At the DFT-HSE06 level, AlB2-type scandium diboride (-1.6% (0001) biaxial strain) shows a mean atomic volume of 9.7 Å^3/atom. Experiment gives unstrained ScB2 (P6/mmm) a volume of 10.08 Å³/atom (diffraction).
According to DFT-PBEsol, Pt5InGe [P4/mmm] has an elastic stiffness coefficient c33 of 291.6 GPa, an elastic stiffness coefficient c44 of 81.54 GPa, a Hill-averaged Poisson ratio of 0.349, a longitudinal wave speed c_L in a polycrystal of 4.296 km/s, an aggregate shear-wave velocity V_S of 2.070 km/s and a θ_D from the mean sound velocity of 274.3 K.
At the PET-OMat-S (machine-learned potential) level, LuZr3 [P4/mmm] shows a heat of formation of 0.07 eV atom⁻¹.
At the DFT-HSE06 level, Al4AgZnAu4Sr2 [C2/m] (P = 1 GPa) shows a density of states N(E) averaged over approximately E_F ± 0.4 eV of 0.278 states/eV per atom.
According to DFT-HSE06, Cu4Zn2Si2Se7S [Pm] has a heat of formation of -0.57 eV atom⁻¹.
According to DFT-PBEsol, AlBF4 [I-42m] has a heat of formation of -2.33 eV atom⁻¹.
According to DFT-PBEsol, In3GaSb2As2 [P3m1] has a compression modulus of 49 GPa.
According to AM05, GaZnCoPt [F-43m] (remark: not the ground state) has a density of states N(E) averaged over approximately E_F ± 0.2 eV of 0.509 states/eV per atom, an average Fermi velocity of 4.106 10⁵ m/s, a spin polarisation of the electronic states near the Fermi level of 34.33 % and a largest atomic spin magnetic moment of 0.383 Bohr magnetons.